Computed values

compound, symmetry, system, functional, remark, result, observed
rock-salt ScS, Fm3̄m, under biaxial strain of +2% in the (111) plane, r²SCAN, -, lowest ω_opt(Γ) (< 0 if imaginary) 301.4 cm-1, -
BaAlGeH, P3m1, "under biaxial strain of +2% in the (0001) plane, other dimensions fixed", r²SCAN, -, E(ε) − E(0) 7.630 meV atom⁻¹; mean in-plane normal stress in the tension-positive convention 2.816 GPa, -
CsAu₃Se₂, P3̄m1, -, GW (G0W0 from PBE), -, theoretical band-gap energy 2.6 eV, -
B2 ScAg, Pm3̄m, -, GGA-PBE, doubtful, Fermi velocity averaged over the Fermi surface 4.330 10⁵ m/s, -
cubic ZnIn2S4, Fd-3m, -, GGA-PBE, -, theoretical band-gap energy 1.1 eV, "band gap = 2.4 eV (spinel, 80 K, photoluminescence and resonant Raman)"
Na, P6₃/mmc, -, RPBE, -, "average DOS within approximately ±0.2 eV of the Fermi level 0.489 states/eV per atom; Fermi velocity averaged over the Fermi surface 10.32 10⁵ m/s; intraband plasma frequency ωp (isotropic average) 5.822 eV; ħω_p,ab 5.823 eV; c-axis Drude plasma frequency 5.819 eV; ρ0λ averaged over transport directions 14.66 10⁻¹⁶ Ω m²", "Na (Im-3m): plasma energy = 5.91 eV (from optical plasma edge, core polarisation neglected), plasma energy = 5.7 eV (by fitting optical data); Na (bcc, Im-3m): plasma energy = 5.71 eV (optical)"
HfSiC₂, P3m1, -, optB88-vdW, -, theoretical band-gap energy 1.2 eV, -
rock-salt ScAs, Fm-3m, -, optB88-vdW, -, average DOS within approximately ±0.4 eV of the Fermi level 0.137 states/eV per atom, -